Calculated properties

RePd2Co (I4/mmm) by DFT (PBEsol) (remark: without LO-TO splitting) -> highest phonon wavenumber at q = 0 (without LO–TO splitting) 275 cm-1
Cd3HgS2Se2 (R3m), +1.6% biaxial strain in the (11-20) plane by PET-OMat-S (machine-learned potential) -> volume per atom 29 Å³ per atom
Li3BiSe4 (I4/mmm) by DFT (PBEsol) -> E_f -0.6 eV per atom
PbCl2F (I4/mmm) by DFT (r2SCAN) -> volume per atom 32 Å³ per atom
Hf2CoNiSi2Ge2 (P1), ordered, space group P1, 38% unlike pairs by hybrid DFT (HSE06) (remark: doubtful: it includes the strain energy of another functional's geometry) -> E_f -0.5 eV per atom
Ca2CN2H2 (P-3m1) by DFT (PBEsol) (remark: without LO-TO splitting) -> highest phonon wavenumber at q = 0 (without LO–TO splitting) 2115 cm-1
Ti2WGe2 (P4/mbm) by rev-vdW-DF2 -> E_f -0.4 eV per atom
Sc5Ge3 (P6_3/mcm), biaxially strained by +3% in the (0001) plane by hybrid DFT (HSE06) -> calculated VBM–CBM gap 0.0 eV
NbNi4 (R-3m) by hybrid DFT (HSE06) (remark: doubtful: the cell isn't fully relaxed) -> electronic density of states near the Fermi level (within about 0.2 eV) 0.462 states/eV per atom, spin polarization near the Fermi level -26.48 %, maximum local spin moment 0.938 μB
Sc3CrN (Pm-3m) by DFT (PBEsol) (remark: not the ground state) -> electronic density of states near the Fermi level (within about 0.2 eV) 1.313 states/eV per atom, spin polarization near the Fermi level 0.36 %, G_VRH 41.41 GPa, VRH-averaged elastic modulus E 109.0 GPa, elastic stiffness constant C11 129.2 GPa, elastic stiffness constant C12 84.33 GPa
AgAl2Te4 (P-42m) by hybrid DFT (HSE06) -> elastic stiffness constant C33 40.65 GPa, elastic stiffness constant C44 14.95 GPa, Hill-averaged Poisson ratio 0.340, longitudinal sound velocity v_l (polycrystalline) 2.953 km s⁻¹, transverse elastic wave velocity in the polycrystal 1.455 km s⁻¹, Debye temperature Θ_D from the average sound velocity 153.3 K
ordered Sc0.125Al0.75Ga0.125N (P3m1), +3.6% axial strain in the [0001] direction by rSCAN -> volume per atom 11 Å³ per atom
PtGe4 (P3121) by DFT (r2SCAN) -> density 8.954 g/cm3, average nearest-neighbor distance ⟨d_NN⟩ 2.568 Å, unit-cell parameter a 6.312 Å, cell length c 7.829 Å, ⟨d⟩ from the Pt site to its 8 NNs 2.618 Å
C10H4F2O2Se (Pnma) by DFT (PBEsol) -> electron effective mass 2.69 m_e
Na2PdBr6 (R-3), cell parameters taken from Na2PdCl6 by rev-vdW-DF2 -> calculated VBM–CBM gap 0.8 eV
ordered BaAl0.5Ga0.5SnH (P3m1), uniaxial [0001] strain of +2.25%, laterally clamped by DFT (PBEsol) -> calculated VBM–CBM gap 0.5 eV
CdNi2Al (P4/mmm) by DFT (r2SCAN) -> density 8.073 g/cm3, average nearest-neighbor distance ⟨d_NN⟩ 2.521 Å, unit-cell parameter a 2.849 Å, cell length c 6.508 Å, ⟨d⟩ from the Cd site to its 14 NNs 2.848 Å
SeBr3 (Cm) by r2SCAN+D3(BJ) -> E_f -0.3 eV per atom
Sn2Hg2SeTe3 (R-3m) by MS-B86bl -> electronic density of states near the Fermi level (within about 0.2 eV) 0.346 states/eV per atom
PbGeP2 (I-42d), cell parameters taken from CdGeP2 by hybrid DFT (HSE06) -> calculated VBM–CBM gap 0.0 eV
EuPt5 (P6/mmm) by v2-sregTM -> magnetic moment 1.1 Bohr magnetons per atom
Ba2InSbP (P2_1/m), P = 2 GPa by PET-OMat-S (machine-learned potential) -> volume per atom 34 Å³ per atom
Cd2SnO4 (Fddd) by DFT (r2SCAN) -> volume per atom 15 Å³ per atom; vs measured: Cd2SnO4 (Pbam): volume = 12.51 Å³/atom (diffraction)
Ir2CoPdSi2 (P3m1) by HSEsol -> electronic density of states near the Fermi level (within about 0.4 eV) 0.284 states/eV per atom, spin polarization near the Fermi level -7.79 %, maximum local spin moment 2.146 μB
ordered GeSe0.25Te0.75 (Pmc2_1) by DFT-LDA -> calculated VBM–CBM gap 0.3 eV
BaTiS3 (P3m1) by SevenNet-l3i5 (machine-learned potential) -> E_f -1.3 eV per atom
Ta2SnO6 (C2/m), biaxially strained by -2.4% in the (001) plane by DFT (r2SCAN) -> electron effective mass 0.97 m_e
La2SnBr2 (R-3m), biaxially strained by +1% in the (0001) plane by PET-OMat-S+D3(BJ) (machine-learned potential) -> total energy per atom referenced to zero strain 1.075 meV/atom, ⟨σ_∥⟩ (tension positive) 0.486 GPa
Al4BN4P (R3m) by hybrid DFT (HSE06) -> calculated VBM–CBM gap 0.0 eV
TiRhPtCu (Pmmm) by PET-OMat-S (machine-learned potential) -> K_0 202 GPa
Fe2CoAlC (P4/mmm), at 6 GPa by DFT (r2SCAN) -> magnetic moment 1.0 Bohr magnetons per atom
Co5Cu2Al7 (Cmmm) by BEEF-vdW -> electronic density of states near the Fermi level (within about 0.4 eV) 0.494 states/eV per atom, spin polarization near the Fermi level -1.37 %, maximum local spin moment 0.303 μB